Within r²SCAN, HfScIr2 (P42/mmc) (+2.4% uniaxial strain along [100]) is found to have a V/N of 17 Å^3/atom.

V5Ge (Cmmm) was studied in PBEsol, where its V/N equals 13 Å^3/atom.

Within PBEsol, In2GaAs3 (C2/m) (1 GPa) is found to have a V/N of 21 Å^3/atom.

Within r²SCAN, AgCuIn (P-6m2) (9 GPa) is found to have a V/N of 16 Å^3/atom.

Within r²SCAN, Zn2Cd2S2SeTe (Amm2) is found to have a V/N of 25 Å^3/atom.

Within r²SCAN, Pt10CoNi (P2/m) (remark: not the ground state) is found to have a V/N of 15 Å^3/atom.

Within PBEsol, HfV2WO10 (P4) (10 GPa) is found to have a V/N of 11 Å^3/atom.

When unstrained C7H5NO5 (P-1) is measured, the volume is 10.21 Å³/atom (298 K, diffraction). C7H5NO5 (P-1) (+0.8% equibiaxial strain in (100)) was studied in rVV10, where its V/N equals 10 Å^3/atom.

LaClAt2 (R3m) (+3% biaxial strain in the (0001) plane) was studied in PET-MAD-S 1.6+D3(BJ) (machine-learned potential), where its V/N equals 41 Å^3/atom.

Mg2In2Se3Te2 (P-3m1) was studied in BEEF-vdW, where its V/N equals 31 Å^3/atom.

Ru2Al3 (I4/mmm) (2.5 GPa) was studied in CHGNet 0.3.0 (machine-learned potential), where its V/N equals 14 Å^3/atom.

Within PBEsol, YGa3Al2N6 (C222) is found to have a V/N of 12 Å^3/atom.